DFT results

Nb_In in wurtzite InP (site fraction 1/18) was studied in r2SCAN meta-GGA, where its calculated largest energy gap near the Fermi level equals 0.500 eV and its calculated HOMO-LUMO energy gap ΔEHL equals 0.500 eV. Experimentally, InP (P63mc) has a band gap of 1.42 eV (nanostructure, 300 K, photoluminescence). Ag_Mg in chalcopyrite MgGeP2 (10% Ag substitution) was studied in HSE06 hybrid DFT, where its calculated largest energy gap near the Fermi level equals 1.333 eV, its calculated HOMO-LUMO energy gap ΔEHL equals 0.233 eV, its net μ_spin per cell equals 1 Bohr magnetons and its largest single-site spin moment (m_max) equals 0.136 Bohr magnetons. In experiments on undoped MgGeP2 (sphalerite, F-43m), the band gap is 2.0 eV. Within DFT (PBEsol), Ca4NiO6 [R-3c] is found to have a calculated largest energy gap near the Fermi level of 1.266 eV and a calculated HOMO-LUMO energy gap ΔEHL of 1.266 eV. A sheet of HfTeSe4 was studied in DFT (PBEsol), where its calculated largest energy gap near the Fermi level equals 1.089 eV and its calculated HOMO-LUMO energy gap ΔEHL equals 1.089 eV. orthorhombic CuGeO3 [Pmma] was studied in HSE06+D3(BJ) (remark: not the ground state), where its calculated largest energy gap near the Fermi level equals 3.423 eV, its calculated HOMO-LUMO energy gap ΔEHL equals 3.423 eV and its largest single-site spin moment (m_max) equals 0.776 Bohr magnetons. Experiment gives it an optical gap of 3.5 eV (roughly, at an unstated temperature, from the absorption edge). Mg_Co (site 1 of 2) in Ca3Co2O6 [R-3c] (site fraction 1/8) was studied in HSE06 hybrid DFT (remark: doubtful), where its calculated largest energy gap near the Fermi level equals 1.752 eV. In experiments on Ca3Co2O6 (R-3c), the band gap is 1.35 eV (film, UV-visible absorption). Within HSE06 hybrid DFT, Cl substituting for Se (site 4 of 4) in MgZnSSe [Pm] (1 in 8) (remark: doubtful: the run may have ended in a false, metastable or unconverged electronic or spin state) is found to have a calculated largest energy gap near the Fermi level of 1.815 eV, a calculated HOMO-LUMO energy gap ΔEHL of 0.000 eV, a net μ_spin per cell of 0.500 Bohr magnetons and a largest single-site spin moment (m_max) of 0.102 Bohr magnetons. P_N (next to 1 Ge and 3 Si) in ordered Sn0.5GeSi1.5N4 [R-3m] (site fraction 1/16) was studied in HSE06 hybrid DFT, where its calculated largest energy gap near the Fermi level equals 1.751 eV and its calculated HOMO-LUMO energy gap ΔEHL equals 1.751 eV. Neutral V_P (next to 2 Al and 2 Ga) in GaAl2P2As [Cm] (36-atom supercell) was studied in HSE06 hybrid DFT, where its calculated largest energy gap near the Fermi level equals 1.310 eV and its calculated HOMO-LUMO energy gap ΔEHL equals 0.000 eV. Cd_Zn (site 5 of 5) in Mg2Zn5S7 [R3m] (site fraction 1/15) was studied in HISS+SOC, where its calculated largest energy gap near the Fermi level equals 3.868 eV and its calculated HOMO-LUMO energy gap ΔEHL equals 3.868 eV. Within HSE06 hybrid DFT, Al substituting for Hg (site 2 of 2) in MgCdHgS3 [P3m1] (1 in 6) (remark: doubtful: the k-mesh, or the interpolation on it, may be too coarse) is found to have a calculated largest energy gap near the Fermi level of 0.865 eV, a net μ_spin per cell of 0.000 Bohr magnetons and a largest single-site spin moment (m_max) of 0.000 Bohr magnetons. A neutral Br-on-Tl antisite in Tl2PdBr4 [P4/mmm] (28-atom cell) was studied in r²SCAN+rVV10 (remark: doubtful: the moment doesn't fit the electron count, so bands are partly filled on this k-mesh), where its calculated largest energy gap near the Fermi level equals 0.469 eV and its calculated HOMO-LUMO energy gap ΔEHL equals 0.000 eV. Within DFT (PBEsol), neutral Ta_i in Ag3TaSe2Te2 [Cmm2] (32-atom supercell) is found to have a calculated largest energy gap near the Fermi level of 0.339 eV and a calculated HOMO-LUMO energy gap ΔEHL of 0.093 eV. Neutral V_Pd in Na2PdH4 [I4/mmm] (28-atom supercell) was studied in DFT-LDA, where its calculated largest energy gap near the Fermi level equals 1.434 eV and its calculated HOMO-LUMO energy gap ΔEHL equals 1.434 eV. Within Hartree-Fock, neutral V_Te (site 4 of 8) in ordered Hg0.625Zn0.375Te [P1] (32-atom supercell) is found to have a calculated largest energy gap near the Fermi level of 6.403 eV and a calculated HOMO-LUMO energy gap ΔEHL of 6.403 eV. B_Ga (site 5 of 5) in Ga5AlAsSb5 [Pm] (site fraction 1/20) was studied in B3LYP+SOC, where its calculated largest energy gap near the Fermi level equals 0.671 eV and its calculated HOMO-LUMO energy gap ΔEHL equals 0.671 eV.